Crystal  Space group  System  measured  Theory  Remark  ω_max(Γ) [cm-1]
α-NaS  P-62m  -  NaS (P63/mmc): highest zone-centre phonon 450 cm⁻¹ (powder, Raman)  PET-OMAD-S (machine-learned potential)  without LO-TO splitting  463
MgZnSe2  No. 160  pressure: 6 GPa  -  DFT-PBEsol  without LO-TO splitting  338
HfZr2SiO8  No. 12  -  -  DFT-PBEsol  without LO-TO splitting  809
MgHgZn3S5  No. 160  -  -  PET-MAD-S 1.6 (machine-learned potential)  without LO-TO splitting  394
AuZnAl  No. 216  -  -  DFT-PBE  without LO-TO splitting  219
HfZrN2  P-6m2  -  -  PET-OMat-S (machine-learned potential)  without LO-TO splitting  524
NaAsNCl  R3m  -  -  PET-MAD-S 1.6 (machine-learned potential)  without LO-TO splitting  486
TiHfS4  Cmmm  -  -  PET-OMAD-S (machine-learned potential)  without LO-TO splitting  408
L12 Cu3Ag  No. 221  (001) biaxial strain, ε = -2%  -  EAM (force field)  without LO-TO splitting  244
HfTaN2  No. 187  -  -  PET-OMAD-S (machine-learned potential)  without LO-TO splitting  648
rock-salt vanadium(II) oxide  No. 225  -  -  PET-OMAD-S (machine-learned potential)  without LO-TO splitting  250
CuIn2  No. 164  -  -  DFT-r2SCAN  without LO-TO splitting  174
Co4GeSi3  No. 146  pressure: 8 GPa  -  GFN1-xTB (tight binding)  without LO-TO splitting  450
BaGaGeH  P3m1  +4.5% biaxial strain in the (11-20) plane  -  PET-OMat-S (machine-learned potential)  without LO-TO splitting  1069
TiPtS4  P-3m1  -  -  PBE+D3(BJ)  without LO-TO splitting  361
Al4Te2SeS  No. 156  pressure: 8 GPa  -  MACE-MPA-0+D3(BJ) (machine-learned potential)  without LO-TO splitting  473
chalcopyrite lithium indium sulfide  -  -  LiInS2 (Pna21): highest zone-centre phonon 400 cm⁻¹ (at room temperature, by infrared reflectivity, on a single crystal)  DFT-PBEsol  without LO-TO splitting  400
beta-MgCl2  P-3m1  -  -  PBE+D3(BJ)  without LO-TO splitting  349
delta-WN  P-6m2  -  -  MACE-MPA-0 (machine-learned potential)  without LO-TO splitting  578
open-framework elemental silicon (Si24)  -  -  Si (diamond cubic, Fd-3m): highest zone-centre phonon 520.4 cm⁻¹ (Raman spectroscopy)  DFT (LDA)  without LO-TO splitting  539
Ag2Hg  P6/mmm  -  -  DFT-PBEsol  without LO-TO splitting  156
Li2O  Fm-3m  +2% biaxial strain in the (111) plane  unstrained Li2O (antifluorite, Fm-3m): highest zone-centre phonon 520 cm⁻¹ (powder, Raman spectroscopy)  DFT-PBE  without LO-TO splitting  512
InAl2As2Sb  No. 44  lattice parameters set to GaAl2As2Sb values  -  DFT-PBEsol  without LO-TO splitting  375
HfSSe  -  sheet, +1.6% uniaxial strain along a shortest lattice vector  -  DFT-PBEsol  without LO-TO splitting  306